Calculated properties

Within PET-OMat-S (machine-learned potential), Ti2InS3 (space group P-3m1) is found to have a cell volume per atom of 19 Å^3/atom.

LiAlSn2O6 (space group R3) was studied in PBEsol, where its cell volume per atom equals 11 Å^3/atom.

Nb2MnCoSb2 (space group R3m) (-3% uniaxial strain parallel to [11-20]) was studied in PBE, where its cell volume per atom equals 18 Å^3/atom.

Within MACE-MPA-0 (machine-learned potential), Al4PAs2Sb (space group Pm) (+0.8% uniaxial strain along [001]) is found to have a cell volume per atom of 24 Å^3/atom.

CdFeO2 (space group P4/mmm) was studied in RPBE, where its cell volume per atom equals 12 Å^3/atom.

ordered Ge1.5Si1.5N4 (space group C2) (-1% uniaxial strain parallel to [100]) was studied in PBE, where its cell volume per atom equals 11 Å^3/atom.

Within PBE, Fe2Co3Pt3 (space group P-4m2) is found to have a cell volume per atom of 13 Å^3/atom.

cinnabar-type mercury telluride (+2% (0001) biaxial strain) was studied in PBE+D3(BJ)-ATM+SOC, where its cell volume per atom equals 31 Å^3/atom. Experimentally, unstrained HgTe (F-43m) has a volume of 33.85 Å³/atom (diffraction).

In2NAs (space group P-4m2) (at 4 GPa) was studied in TPSS, where its cell volume per atom equals 21 Å^3/atom.

LiPbN (space group P42/mmc) (at 6 GPa) was studied in PBE, where its cell volume per atom equals 16 Å^3/atom.

Within PBEsol, SnSi2O6 (space group C2) is found to have a cell volume per atom of 14 Å^3/atom.

Within r2SCAN+D3(BJ), WReS2Te2 (space group P-6m2) is found to have a cell volume per atom of 22 Å^3/atom.

ordered Mg0.6Zn0.4S (space group Immm) (-1% uniaxial strain parallel to [010]) was studied in PBEsol, where its cell volume per atom equals 17 Å^3/atom.

Within PBE+D3(BJ), In2GaAlN4 (space group I-4) is found to have a cell volume per atom of 13 Å^3/atom.

MnP-type nickel monosilicide (+1.2% uniaxial strain parallel to [001]) was studied in r²SCAN, where its cell volume per atom equals 12 Å^3/atom. Experimentally, unstrained NiSi (Pnma) has a volume of 12.15 Å³/atom (diffraction).

Within PET-OMAD-S (machine-learned potential), ZrTi6N7 (space group C2/m) is found to have a cell volume per atom of 10 Å^3/atom.